Calculated properties

We ran PBE+D3(BJ) on the molybdenum rhenium sulfide Mo3ReS8 [Pmm2, orthorhombic] (-4.5% biaxial strain in the (010) plane, other dimensions held) and found that its mean nearest-neighbour (NN) spacing is 2.373 Å, its minimum first-shell coordination distance d_min of Mo is 2.370 Å and its d_max from Mo to its first coordination shell is 2.401 Å.

We ran revPBE on the strontium magnesium titanium oxide SrMgTi2O6 [I4mm, tetragonal] (remark: doubtful: it includes the strain energy of another functional's geometry) and found that its enthalpy of formation is -2.90 eV per atom.

Experimentally, Si0.75Ge0.25 (diamond-type random alloy, Fd-3m) has a highest zone-centre phonon of 502 cm⁻¹ (film, 300 K, Raman scattering). When GeSi3 [Pmn21, orthorhombic] (+1.5% biaxial strain in the (001) plane, other dimensions held) is calculated with Tersoff (force field) (remark: without LO-TO splitting), the highest-frequency Γ mode without LO–TO splitting is 504 cm⁻¹.

We ran non-SCC DFTB (tight binding) on rutile-type silica (+2.4% shear strain between [100] and [001]) and found that its total energy per atom referenced to zero strain is 3.786 meV/atom and its tangential stress is 6.754 GPa.

We ran PET-OMAD-S (machine-learned potential) on the zirconium titanium nitride ZrTiN2 [P4/mmm, tetragonal] and found that its volume per atom is 10.7 Å³ per atom.

We ran GFN1-xTB (tight binding) on the tungsten molybdenum selenide W3MoSe8 [Imm2, orthorhombic] and found that its directionally averaged hole effective mass (harmonic mean) is 0.765 mₑ.

When the potassium lanthanum tin oxide KLaSn2O6 [Amm2, orthorhombic] (+1% biaxial strain in the (010) plane) is calculated with DFT-PBE, the total energy per atom referenced to zero strain is 1.864 meV/atom and the mean in-plane stress σ∥ (positive = tensile) is 2.413 GPa.

We ran DFT-PBEsol on Hf8Al4CN3 [P-3m1, trigonal] and found that its volume per atom is 15.6 Å³ per atom.

When SnSSe [P3m1, trigonal] (+1.2% uniaxial strain along [1-100]) is calculated with PBE+D3(BJ), the electron band mass is 0.31 mₑ.

We ran hybrid DFT (HSE06) on Si2P2O [Cmc21, orthorhombic] and found that its theoretical band-gap energy is 2.27 eV.

We ran LAK on the palladium nickel germanide PdNiGe4 [R-3m, rhombohedral] (remark: doubtful: it includes the strain energy of another functional's geometry) and found that its enthalpy of formation is 0.00 eV per atom.

When CrMn2GaN [P4/mmm] (-3% biaxial strain in the (001) plane) is calculated with DFT-PBE, the total magnetic moment per atom is 0.44 μ_B/atom.

When SnO2 (P42/mnm) is measured, the band gap is 3.6 eV (n-type). We ran GW (G₀W₀@PBE) on anatase-type tin dioxide (+3% uniaxial strain along [001]) and found that its theoretical minimum vertical band gap is 3.612 eV.

When HfZr3S8 [I-42m] (at 0.5 GPa) is calculated with GFN1-xTB (tight binding) (remark: doubtful), the electron band mass is 1.90 mₑ.

We ran DFT-PBE on the sodium copper arsenide NaCuAs [P63/mmc, hexagonal] and found that its lowest ω_opt(Γ) (< 0 if imaginary) is 35.60 cm⁻¹.

We ran PET-OMat-S (machine-learned potential) on WSiC2 [P3m1] (+2.25% biaxial strain in the (0001) plane, other dimensions held) (remark: without LO-TO splitting) and found that its highest-frequency Γ mode without LO–TO splitting is 712 cm⁻¹.

We ran DFT (r2SCAN) on the lithium copper oxide Li3Cu5O4 [C2, monoclinic] and found that its electron band mass is 2.22 mₑ.

When tau2-Cr3Al9Si is calculated with DFT-PBE, the enthalpy of formation is -0.18 eV per atom.

When TiGeO4 [Cmmm, orthorhombic] is calculated with DFT-PBE (remark: doubtful), the orientationally averaged electronic relative permittivity εr,∞ is 6.029.

When the Co-Pt-Ni compound CoPtNi2 [Pmmm, orthorhombic] is calculated with r²SCAN+rVV10 (remark: doubtful: it includes the strain energy of another functional's geometry), the enthalpy of formation is -0.05 eV per atom.

When HfZr2SiO8 [P-4m2] is calculated with HSE06@PBE, the theoretical band-gap energy is 3.16 eV.

As measured, unstrained Sn (Fd-3m) has a volume of 34.19 Å³/atom (diffraction). When α-Sn [Fd-3m] (+0.8% uniaxial strain along [001]) is calculated with PET-OMAD-S (machine-learned potential), the volume per atom is 34.9 Å³ per atom.

We ran MACE-MPA-0 (machine-learned potential) on YLuSe2F2 [R-3m] (+0.8% biaxial strain in the (0001) plane) and found that its volume per atom is 21.6 Å³ per atom.

When Nb3Sn (niobium-tin) [Pm-3m, cubic] (+3.6% shear strain between [001] and [110]) is calculated with DFT-PBE, the density of electronic states g(E) within roughly 0.2 eV on either side of the Fermi level is 1.028 states/eV per atom, the total energy per atom referenced to zero strain is 5.305 meV/atom and the tangential stress is 2.518 GPa.